Simulation summary

Ca2ScAlO5 in Ima2; HSE06; calculated E_gap: 5.18 eV
Pb3Ge2O10 in C2/m; r2SCAN; calculated E_gap: 0.15 eV
Na5Li(C2O4)3 in P-1; HSE06; calculated E_gap: 4.90 eV
La23RuO24(O2)12 in Pm; r2SCAN; calculated E_gap: 1.61 eV
KHTe2O6F2 in P1; HSE06; calculated E_gap: 3.55 eV
Y3Cu3Sb4 in I-43d; evGW0; calculated E_gap: 0.76 eV
PmSmF6 in P321; HSE06 (remark: 4f levels left out); calculated E_gap: 10.07 eV
Ag8Ru8O27 in R3m; r2SCAN; calculated E_gap: 0.00 eV
Ga3AsS3 in Pmn2_1; HSE06; calculated E_gap: 2.53 eV
LiPaO3 in I4_1/amd; r²SCAN+rVV10; calculated E_gap: 2.90 eV
Rb2NiAs2 in Cmcm; HSE06; calculated E_gap: 1.55 eV
CaC3H3Br2 in P-3; HSE06; calculated E_gap: 3.09 eV
ZrTe in P-6m2; r2SCAN; calculated E_gap: 0.00 eV
Sc15Zr21B4C36 in Cm; r2SCAN; calculated E_gap: 0.00 eV
CaTb6PtI12 in R-3; HSE06 (remark: 4f levels left out); calculated E_gap: 1.15 eV
RaSnO3 in P6_3/mmc; HSE06; calculated E_gap: 2.90 eV
alpha-Dy2S3; DD-r²SCANH (remark: 4f levels left out); calculated E_gap: 1.76 eV [lab value: band gap 1.77 eV (orthorhombic)]
LiSr2AgSe2F2 in P-4m2; HSE06; calculated E_gap: 2.80 eV
ZnBeSe2 in P-4m2; r²SCAN+rVV10; calculated E_gap: 3.03 eV
Mg24HgZn7O32 in P-42m; HSEsol; calculated E_gap: 2.77 eV
TiSn2O4 in P4_2/mbc; HSE06; calculated E_gap: 1.93 eV [lab value: optical gap 1.5 eV (roughly, the onset of the photovoltage, at an unstated temperature, by surface photovoltage spectroscopy, on a powder)]
Fe4Al3 in I4/mmm; r2SCAN; calculated E_gap: 0.00 eV
Sr4Cd2As2Se3 in P-3m1; HSE06; calculated E_gap: 1.40 eV
Na2HfGeO5 in Cmc2_1; HSE06; calculated E_gap: 5.11 eV